Task: estimate the PET-OMat-S (machine-learned potential) result for TiMo$_2$N$_3$ (space group P$\bar{3}$m1).
Answer: bulk modulus B$_0$ 313 GPa

Q: What does WC give for cubic fluorite stannic oxide?
A: The average volume per atom is 10.9 Å³/atom.
As measured, SnO2 (P42/mnm) has a volume of 11.97 Å³/atom (diffraction).

Task: estimate the DFT (PBE) result for Na$_2$YAuCl$_6$ (space group Fm$\bar{3}$m) (external pressure of 4 GPa).
Answer: directionally averaged hole effective mass (harmonic mean) 0.687 mₑ

Task: estimate the GFN1-xTB (tight binding) result for bismuth monotelluride (space group Fm$\bar{3}$m).
Answer: VRH shear modulus G 18.30 GPa, Young's modulus E in the Hill approximation 51.71 GPa, structural energy difference relative to the P$\bar{3}$m1 form 172.2 meV per atom and VRH Poisson's ratio 0.412

Q: What does rev-vdW-DF2 give for B$_2$NAs (space group P$\bar{6}$m2)?
A: The unit-cell parameter a is 3.057 Å, the unit-cell edge length c is 6.605 Å, the crystallographic density D$_x$ is 3.434 g/cc and the average nearest-neighbour interatomic distance is 1.765 Å.

Task: estimate the DFT (PBE) result for VAl2Ge (space group P4/mmm).
Answer: magnetic moment per atom 0.33 μ_B/atom

Q: What does PET-OMat-S (machine-learned potential) give for SrCaTiSnO$_6$ (space group I$\bar{4}$) ((100) biaxial strain, ε = -0.5%)?
A: The E(ε) − E(0) is 0.613 meV per atom and the mean in-plane normal stress in the tension-positive convention is -1.557 GPa.

Task: estimate the rVV10 result for CrSe2 (space group P-3m1).
Answer: crystallographic density D$_x$ 5.570 g/cc, average nearest-neighbour interatomic distance 2.514 Å, unit-cell parameter a 3.555 Å, unit-cell edge length c 5.718 Å and mean distance between the selenium site and the 3 closest atoms 2.514 Å
As measured, it has a = 3.399, c = 5.915 Å (octahedral coordination).

Task: estimate the DFT (PBE) result for ordered In$_{0.75}$Ga$_{0.25}$Bi (space group P$\bar{4}$3m).
Answer: average volume per atom 38.5 Å³/atom

Task: estimate the DFT (PBE) result for vanadium(V) oxide (space group Pmm2) (same cell size and shape as Ta$_2$O$_5$).
Answer: N(E) within ~0.4 eV of E$_F$ 0.250 states/eV per atom and max. atomic spin moment m$_s$ 0.116 μ_B

Q: What does DFT (PBE) give for AgCo$_3$InBi (space group P$\bar{6}$m2)?
A: The ΔE$_f$ is 0.50 eV per atom.

Q: What does MACE-MPA-0 (machine-learned potential) give for ZrCu2Cd (space group Fm-3m)?
A: The bulk modulus B$_0$ is 113 GPa.

Task: estimate the DFT (PBE) result for GeZrSi$_2$O$_8$ (space group I$\bar{4}$m2).
Answer: directionally averaged hole effective mass (harmonic mean) 2.090 mₑ

Q: What does PBE0@PBE give for delafossite silver indium oxide?
A: The theoretical electronic band gap is 2.27 eV.
When it is measured, the band gap is 1.9 eV (α, delafossite).

Task: estimate the DFT (r2SCAN) result for Ni3Sn2Bi2 (space group C2/m) (+4.5% biaxial strain in the (001) plane, other dimensions held).
Answer: N(E) within ~0.2 eV of E$_F$ 0.510 states/eV per atom, E(ε) − E(0) 44.95 meV per atom and mean in-plane normal stress in the tension-positive convention 7.402 GPa

Q: What does r2SCAN+D3(BJ) give for CdSn$_3$O$_4$ (space group Pmm2)?
A: The unit-cell parameter a is 3.744 Å, the b lattice parameter is 7.693 Å, the unit-cell edge length c is 4.663 Å, the crystallographic density D$_x$ is 6.583 g/cc and the average nearest-neighbour interatomic distance is 2.169 Å.

Task: estimate the r2SCAN+D3(BJ) result for Bi$_2$SeTe$_2$ (space group R3m).
Answer: ΔE$_f$ -0.31 eV per atom
Experimentally, Bi2SeTe2 (R-3m) has a formation enthalpy of -102 kJ/mol, or -0.211 eV per atom (at 298 K, by electromotive force measurements).

Task: estimate the MACE-MPA-0 (machine-learned potential) result for YZnNi4 (space group Cmmm).
Answer: VRH shear modulus G 62.29 GPa, Young's modulus E in the Hill approximation 161.1 GPa, VRH Poisson's ratio 0.293, longitudinal acoustic velocity (polycrystalline average) 5.284 km s⁻¹, aggregate shear-wave velocity V$_S$ 2.860 km s⁻¹ and Θ$_D$ (elastic) 393.0 K

Task: estimate the HSE06@PBE result for Ca4P2O (space group I4/mmm).
Answer: theoretical electronic band gap 2.21 eV

Q: What does PET-OMAD-S (machine-learned potential) give for ordered Hg$_{0.5}$Zn$_{0.5}$S (space group R3m) (same cell size and shape as HgZnSe$_2$) (remark: without LO-TO splitting)?
A: The top zone-centre optical mode is 259 cm-1.

Q: What does LAK give for AgInNCl (space group R3m) (remark: doubtful: the gap is so narrow that the bands may be inverted)?
A: The CBM effective mass is 0.06 mₑ.

Task: estimate the DFT (PBE) result for HfTa$_3$O$_8$ (space group Pmmm) (uniaxial strain ε = -3% along [010]).
Answer: N(E) within ~0.4 eV of E$_F$ 0.421 states/eV per atom

Q: What does PET-OMAD-S (machine-learned potential) give for Cu$_2$GaBSe$_4$ (space group I$\bar{4}$)?
A: The ΔE$_f$ is -0.29 eV per atom.

Q: What does PET-OMAD-S (machine-learned potential) give for FeSi-type ruthenium monosilicide?
A: The average volume per atom is 12.9 Å³/atom.